{"formula": "In₂LiGe (indium lithium germanide)", "sg": "F-43m", "xc": "PET-OMAD-S (machine-learned potential)", "lowest optical phonon frequency at Γ (imaginary shown as negative) [cm^-1]": 60.32}
{"formula": "NO₃Ti₃", "sg": "R-3m", "xc": "MACE-MPA-0 (machine-learned potential)", "compression modulus [GPa]": 183}
{"formula": "wurtzite AlP", "sg": "P63mc", "case": "on the lattice of GaP", "xc": "DFT-PBE", "remark": "without LO-TO splitting", "highest Γ-point phonon frequency [cm^-1]": 426}
{"formula": "InAlPAs", "sg": "Pmm2", "xc": "DFT-PBEsol", "remark": "doubtful", "static k value": 13.1}
{"formula": "Ba2TiSnO6", "sg": "P4/mmm", "case": "+1.5% biaxial strain in the (001) plane", "xc": "DFT (LDA)", "total energy per atom referenced to zero strain [meV atom⁻¹]": 6.561, "average in-plane stress (tensile positive) [GPa]": 5.291}
{"formula": "Fe₃Pt₄Ni₅ intermetallic", "sg": "Pmmm", "case": "ε_[001] = +1.2%, uniaxial", "xc": "DFT (r2SCAN)", "density of states N(E) averaged over approximately E_F ± 0.4 eV [states/eV per atom]": 0.625, "degree of spin polarisation around E_F [%]": -52.44, "largest single-site spin moment (m_max) [Bohr magnetons]": 3.354}
{"formula": "ordered CdS₀.₂Se₀.₈", "sg": "R3m", "case": "+1% equibiaxial strain in (001)", "xc": "DFT-PBE", "electron effective mass m* [m0]": 0.07}
{"formula": "BaSrTi2O6", "sg": "P4/mmm", "measured": "BaSrTi2O6 (alloy, Pm-3m): smallest direct gap 3.96 eV (film, optical transmittance)", "xc": "GW (G0W0 from PBE)", "calculated direct gap E_g,dir [eV]": 3.341}
{"formula": "Fe2Ni", "sg": "P-3m1", "xc": "WC", "density of states N(E) averaged over approximately E_F ± 0.2 eV [states/eV per atom]": 1.257, "Fermi-surface average of v_F [10⁵ m/s]": 2.634, "degree of spin polarisation around E_F [%]": -62.27, "largest single-site spin moment (m_max) [Bohr magnetons]": 2.535}
{"formula": "rocksalt potassium chloride", "sg": "Fm-3m", "measured": "band gap 8.5 eV", "xc": "PBE0", "calculated VBM–CBM gap [eV]": 7.09}
{"formula": "InAlP2", "sg": "P3m1", "case": "+2% uniaxial strain along [1-100]", "measured": "In0.5Al0.5P (zincblende random alloy, F-43m): smallest direct gap 2.6 eV (film, low-temperature optical absorption)", "xc": "HSE06@PBE", "calculated direct gap E_g,dir [eV]": 2.012}
{"formula": "LaBi", "sg": "Fm-3m", "case": "on the lattice of LaSb", "measured": "LaBi (rock salt (B1), Fm-3m): bulk modulus 52 GPa (powder, high-pressure synchrotron XRD)", "xc": "PET-MAD-S 1.6 (machine-learned potential)", "compression modulus [GPa]": 45}
{"formula": "ordered CdS₀.₂₅Se₀.₇₅", "sg": "Pmmm", "xc": "vdW-DF-C09", "remark": "doubtful", "density of states N(E) averaged over approximately E_F ± 0.2 eV [states/eV per atom]": 0.137}
{"formula": "WMoCo6", "sg": "P-6m2", "case": "+1.6% biaxial strain in the (11-20) plane", "xc": "PET-OMat-S (machine-learned potential)", "total energy per atom referenced to zero strain [meV atom⁻¹]": 8.196, "average in-plane stress (tensile positive) [GPa]": 6.994}
{"formula": "indium nitride", "sg": "P-6m2", "case": "external pressure of 3 GPa", "measured": "InN (P63mc) at ambient pressure: volume 15.39 Å³/atom (diffraction)", "xc": "DFT (r2SCAN)", "volume per atom [Å3/atom]": 12.8}
{"formula": "BN₃ScY", "sg": "Imm2", "xc": "DFT-PBEsol", "calculated VBM–CBM gap [eV]": 0.75}
{"formula": "cesium hexaiodostannate", "sg": "Fm-3m", "xc": "DFT (r2SCAN)", "remark": "without LO-TO splitting", "highest Γ-point phonon frequency [cm^-1]": 159}
{"formula": "Ca2PbZrO6", "sg": "Fm-3m", "case": "on the lattice of Sr2PbZrO6", "xc": "DFT-PBEsol", "mean NN distance [Å]": 2.241, "average distance from the Ca site to its 12 nearest neighbors [Å]": 2.953}
{"formula": "scandium nitride", "sg": "P6₃/mmc", "measured": "ScN (Fm-3m): band gap 0.9 eV", "xc": "SCAN", "calculated VBM–CBM gap [eV]": 0.86}
{"formula": "magnesium tin nitride", "sg": "I-42d", "xc": "DFT-PBE", "volume per atom [Å3/atom]": 14.3}
{"formula": "Ni3B", "sg": "R-3c", "xc": "DFT-PBE", "remark": "doubtful", "density of states N(E) averaged over approximately E_F ± 0.2 eV [states/eV per atom]": 0.458}
{"formula": "ordered Ge₀.₅Si₀.₅O₂", "sg": "P2₁", "case": "external pressure of 4 GPa", "xc": "HSE06@PBE", "calculated VBM–CBM gap [eV]": 6.53}
{"formula": "MnFe intermetallic", "sg": "P4/mmm", "xc": "DFT-PBEsol", "remark": "doubtful", "formation energy per atom [eV per atom]": 0.00}
{"formula": "ε-gallium selenide", "case": "ε_[11-20] = -1.2%, uniaxial", "xc": "PBE+D3(BJ)", "total energy per atom referenced to zero strain [meV atom⁻¹]": 1.032, "uniaxial stress σ (positive in tension) [GPa]": -1.058}
{"formula": "Fe₉PtSn₂ intermetallic", "sg": "Cmmm", "case": "ε_[100] = +2.4%, uniaxial", "xc": "DFT-PBEsol", "longest Pt–neighbour distance in the first coordination sphere [Å]": 2.693, "average strain perpendicular to the loading direction [%]": -0.769}
{"formula": "Ga₂AlAs₃ (gallium aluminum arsenide)", "sg": "Imm2", "case": "+1% equibiaxial strain in (001)", "xc": "DFT-PBEsol", "remark": "without LO-TO splitting", "highest Γ-point phonon frequency [cm^-1]": 350}
{"formula": "1T-iron(II) iodide", "xc": "rev-vdW-DF2", "volume per atom [Å3/atom]": 30.0}
{"formula": "EuN₂Si", "sg": "P3m1", "xc": "PBEsol+U", "remark": "doubtful", "density of states N(E) averaged over approximately E_F ± 0.2 eV [states/eV per atom]": 0.063, "degree of spin polarisation around E_F [%]": 76.72}
{"formula": "As₂Ga₃Sb", "sg": "I-4m2", "xc": "DFT-PBEsol", "formation energy per atom [eV per atom]": -0.22}
{"formula": "Al₂In₂N₃P", "sg": "Pmm2", "case": "+0.75% equibiaxial strain in (001)", "xc": "DFT (r2SCAN)", "volume per atom [Å3/atom]": 15.0}
{"formula": "CGe₃", "sg": "Cm", "xc": "DFT-PBE", "average distance from the C site to its 4 nearest neighbors [Å]": 2.119}
{"formula": "VMn₂Al intermetallic", "sg": "P4₂/mmc", "xc": "DFT (r2SCAN)", "remark": "doubtful: it includes the strain energy of another functional's geometry", "formation energy per atom [eV per atom]": -0.27}